- KGdTa2O7 in P4/mmm: DFT-HSE06 calculated energy gap 3.63 eV
- Y2PtSe in #160: DFT-HSE06 calculated energy gap 0.00 eV
- Ca2Al2Sn2O9 in #60: DFT-HSE06 calculated energy gap 4.84 eV
- Pu4Cl5F4 in #87: DFT-HSE06 calculated energy gap 0.00 eV
- ZrTe5 (zirconium pentatelluride) in #63: DFT-HSE06 calculated energy gap 0.00 eV; vs expt.: band gap 0.01 eV (orthorhombic Cmcm, single crystal, 2 K, magneto-optical transmission)
- SrPb2Se3 in #71: DFT-HSE06 calculated energy gap 1.79 eV
- Ba2LaReO6 in #225: DFT-HSE06 calculated energy gap 0.44 eV
- monoclinic cerium phosphate: DFT-HSE06 calculated energy gap 4.64 eV
- Ag2MnPdCl6 in #146: DFT-HSE06 calculated energy gap 2.15 eV
- CsCaInBr6 in #149: DFT-HSE06 calculated energy gap 4.12 eV
- Ta2Mn3Ir in #166: DFT-r2SCAN calculated energy gap 0.00 eV
- GaPTeSe3 in #1: DFT-HSE06 calculated energy gap 1.59 eV
- Fe5Co24 in I-43m: DFT-r2SCAN calculated energy gap 0.00 eV
- cubic cesium silver bismuth iodide: DFT-HSE06 calculated energy gap 1.38 eV
- RbTlS in #62: DFT-HSE06 calculated energy gap 2.34 eV
- CaBe2Ge2-type CeNi2As2: DFT-r2SCAN calculated energy gap 0.00 eV
- Mg2Be3(PO4)3(OH)·6H2O in #173: DFT-HSE06 calculated energy gap 7.43 eV
- Rb2NaBP2 in #12: DFT-HSE06 calculated energy gap 2.51 eV
- Ca3W2N6 in #139: DFT-HSE06 calculated energy gap 0.00 eV
- AgCuRuO4 in Imma: DFT-HSE06 calculated energy gap 0.63 eV
- Ca2MgO2Br2 in #139: DFT-HSE06 calculated energy gap 5.53 eV
- CsEuMgS3 in #63: r²SCAN+rVV10 calculated energy gap 0.00 eV
- YNi3Zn9 in #12: DFT-r2SCAN calculated energy gap 0.00 eV
- Sr2PtAu3Ge4 in #115: DFT-r2SCAN calculated energy gap 0.00 eV
- Mg2Pd3Au4 in #12: DFT-HSE06 calculated energy gap 0.00 eV
- ScHf2Zr in #160: DFT-r2SCAN calculated energy gap 0.00 eV
- C7H10F6O4 in C2/c: DFT-HSE06 calculated energy gap 8.12 eV
- Cs2ZrF6 (cesium hexafluorozirconate) in #164: DFT-r2SCAN calculated energy gap 7.70 eV
- Ca2PbSnCl8 in #10: DFT-HSE06 calculated energy gap 4.01 eV
- KCoTiO4 in I-4: DFT-HSE06 calculated energy gap 2.86 eV
- Fr3Lu(PO4)2 in #164: DFT-HSE06 calculated energy gap 6.08 eV
- TiOS in P21/m: DFT-HSE06 calculated energy gap 1.54 eV